Calculated properties

| crystal | symmetry | method | remark | result | experiment |
|---|---|---|---|---|---|
| Cu2ZnSiS4 | Pmn21 | r2SCAN0 | - | calculated energy gap 3.7 eV | band gap 3.1 eV (wurtz-stannite, indirect, E parallel to c, extrapolated to 0 K) |
| BaV₂O₆·H₂O | P2₁2₁2₁ | r2SCANh | - | cell volume per atom 14 Å³ per atom | - |
| BaFe₂Se₃ | Pnma | BLYP | - | calculated energy gap 0.5 eV | band gap 0.25 eV (single crystal, 300 K, optical conductivity onset from reflectivity) |
| rock-salt NbC | Fm-3m | HSEsol | - | isotropic shear modulus 241 GPa; E_iso 587 GPa; ν_iso 0.216; stiffness matrix element C11 775 GPa; stiffness matrix element C12 130 GPa; stiffness matrix element C13 130 GPa | shear modulus 200 GPa (cubic, 293 K), Young's modulus 580 GPa, Poisson's ratio 0.22 (298 K), C11 620 GPa (rock salt, single crystal), C12 200 GPa (rock salt, single crystal) |
| orthorhombic perovskite SrZrO₃ | Pnma | r2SCAN0 | - | calculated smallest valence-to-conduction band separation at the same k-point 6.54 eV | - |
| Au | - | SCAN | - | isotropic shear modulus 15.1 GPa; E_iso 44.1 GPa; ν_iso 0.456; stiffness matrix element C11 179 GPa; stiffness matrix element C12 162 GPa; stiffness matrix element C13 162 GPa | shear modulus 27 GPa (polycrystal, pure, annealed), Young's modulus 78 GPa (293 K), Poisson's ratio 0.42 (hard drawn), C11 186 GPa (fcc, single crystal, 298 K), C12 163 GPa (single crystal, 300 K) |
| C14 Laves phase HfMn₂ | - | PBEsol | - | cell volume per atom 13 Å³ per atom | volume 14.79 Å³/atom (diffraction) |
| hcp Zn | P63/mmc | RPBE | the same as without the splitting, since it has no polar mode | highest vibrational frequency at Γ including longitudinal-transverse optical splitting 118 cm⁻¹ | - |
| Cs₂PdSe₈ | I4₁/acd | HSE06+D3 | - | calculated smallest valence-to-conduction band separation at the same k-point 2.09 eV | - |
| tetragonal RbH₂PO₄ | - | HSE06 | - | calculated smallest valence-to-conduction band separation at the same k-point 7.20 eV | - |
| KSb₅S₈ | Pc | B3LYP | it relaxed far from the starting structure | a 9.279 Å; cell length b 20.912 Å; unit-cell parameter c 13.466 Å; interaxial angle β 134.83 deg | - |
| NdGaO3 | Pnma | BEEF-vdW | without LO-TO splitting | highest Γ-point phonon frequency 623 cm⁻¹ | - |